Computed values

| compound | space group | case | functional | remark | result | measured |
|---|---|---|---|---|---|---|
| BiTlSeTe | P-6m2 | - | BEEF-vdW | - | Debye characteristic temperature from elastic data 143.7 K | - |
| HfPt7 | Fm-3m, no. 225 | - | LDA | - | average volume per atom 15.1 Å³ per atom | - |
| NpIr2 | R-3m, no. 166 | - | r2SCAN | - | computed E_g 0.00 eV | NpIr2 (Fd-3m): band gap = 0 eV (a metal, no gap) |
| VNi5 | F-43m | on the lattice of TaNi5 | r2SCAN | - | N(E) within ~0.2 eV of E_F 0.825 states/eV per atom | - |
| Hf2ZrSiO8 | Pm, no. 6 | - | PBEsol | - | CBM effective mass 1.15 mₑ | - |
| PtAuAs2 | P-3m1 | - | LDA | - | B_0 128 GPa | - |
| LiRuO3 | P21/c, no. 14 | - | PBEsol | - | average of the 5 shortest interatomic distances from the Li site 2.111 Å | - |
| C8H2I4O4 | C2/m | at 4.5 GPa | DD-RSH-CAM | - | computed E_g 3.39 eV | - |
| Hg3Zn3S4Se2 | P3m1, no. 156 | - | HSE06 | - | ΔE_f -0.55 eV atom⁻¹ | - |
| Sr4NbSb3O14 | Cm, no. 8 | (001) biaxial strain, ε = +1% | PBEsol | - | cell length a 27.73 Å; b-axis length 3.995 Å; c-axis lattice parameter 5.646 Å; calculated density 5.484 g/cm^3; ⟨d_NN⟩ 2.052 Å; shortest bond length from O to its first coordination sphere 1.894 Å | - |
| ZrTa2SnSe8 | P2/m, no. 10 | - | SevenNet-l3i5 (machine-learned potential) | doubtful: it includes the strain energy of another functional's geometry | ΔE_f -0.79 eV atom⁻¹ | - |
| CuIn3Sb3 | Fmm2 | - | PBEsol | - | ΔE_f 0.13 eV atom⁻¹ | - |
| WCr10 | C2/m, no. 12 | (010) biaxial strain, ε = +0.5% | r2SCAN | - | cell length a 9.097 Å; b-axis length 2.863 Å; c-axis lattice parameter 10.40 Å; calculated density 8.942 g/cm^3; ⟨d_NN⟩ 2.459 Å; shortest bond length from W to its first coordination sphere 2.533 Å | - |
| Ag3SO4F | P-43m | -3.6% biaxial strain in the (001) plane | LDA | - | average volume per atom 12.8 Å³ per atom | - |
| Pb4MgS2Se3 | R-3m, no. 166 | - | PBEsol | - | average volume per atom 25.7 Å³ per atom | - |
| Ti4InN2S | P-6m2, no. 187 | (11-20) biaxial strain, ε = +1.2% | r2SCAN | - | average volume per atom 13.5 Å³ per atom | - |
| ZrTa3Pt2Ge4 | P1 | - | r2SCAN | - | average volume per atom 16.8 Å³ per atom | - |
| BaCa5O6 | C2/m, no. 12 | - | rigid-ion Morse (force field) | - | average volume per atom 14.7 Å³ per atom | - |
| Ba2AsBr | R-3m, no. 166 | - | SevenNet-l3i5 (machine-learned potential) | without LO-TO splitting | highest Γ-point phonon frequency 116 cm^-1 | - |
| MnAl2Ge | P63/mmc | - | MACE-MPA-0 (machine-learned potential) | - | Hill-averaged shear modulus G_H 27.22 GPa; VRH-averaged elastic modulus E 75.83 GPa; elastic modulus C11 161.9 GPa; elastic modulus C12 152.3 GPa; elastic modulus C13 46.53 GPa; elastic modulus C33 246.8 GPa | - |
| K3Rb3H4Cl2 | C2 | - | r2SCAN | - | CBM effective mass 0.64 mₑ | - |
| MnFe2Si3 | Cmmm | - | PBEsol | without LO-TO splitting | highest Γ-point phonon frequency 464 cm^-1 | - |
| ThFe2Si2 | I4/mmm | -1.2% uniaxial strain along [100] | r2SCAN | - | c-axis lattice parameter 9.598 Å; calculated density 8.577 g/cm^3; ⟨d_NN⟩ 2.429 Å; shortest bond length from Fe to its first coordination sphere 2.260 Å; distance from iron to the furthest atom in its first coordination sphere 2.274 Å; avg. transverse strain ε_T 0.378 % | unstrained ThFe2Si2 (I4/mmm): a = 4.038, c = 9.82 Å (diffraction) |
| Sc4AsSe3 | Cmmm, no. 65 | - | LDA | - | N(E) within ~0.2 eV of E_F 0.510 states/eV per atom | - |
| MgLa2O4 | Cmce, no. 64 | - | LAK | - | CBM effective mass 1.14 mₑ | - |
| PtNi | R-3m, no. 166 | AFM, alternating (11-20) planes | PBEsol | - | N(E) within ~0.4 eV of E_F 1.901 states/eV per atom; largest local spin magnetic moment μ_spin 0.323 μ_B; total energy relative to the FM-initialised calculation 52.33 meV per Ni atom | Ni0.5Pt0.5 (alloy, Fm-3m): ordered moment = 0.28 μB (for Ni, magnetic diffuse neutron scattering) |
| SnTaO3 | C2, no. 5 | +1.6% equibiaxial strain in (100), other strain components zero | r2SCAN+rVV10 | - | computed E_g 0.00 eV | - |
| Co3CuNi4 | Cm, no. 8 | +3% equibiaxial strain in (001), other strain components zero | EAM (force field) | - | strain energy per atom 22.89 meV atom⁻¹; average in-plane stress (tensile positive) 9.865 GPa | - |
| AgCu3Au3In | P-6m2 | at 6 GPa | MACE-MPA-0 (machine-learned potential) | - | average volume per atom 15.7 Å³ per atom | - |
| RbKBrI | P4/mmm | -0.8% biaxial strain in the (110) plane | PET-OMat-S+D3(BJ) (machine-learned potential) | - | strain energy per atom 0.606 meV atom⁻¹; average in-plane stress (tensile positive) -0.298 GPa | - |
| MnFe3Pd3Ni | Pmm2, no. 25 | +2.4% equibiaxial strain in (001), other strain components zero | SevenNet-l3i5 (machine-learned potential) | - | strain energy per atom 15.12 meV atom⁻¹; average in-plane stress (tensile positive) 7.512 GPa | - |
| CrRhPtPd | P4mm, no. 99 | +3% equibiaxial strain in (100), other strain components zero | PBEsol | - | magnetization M 0.00 μB/atom | - |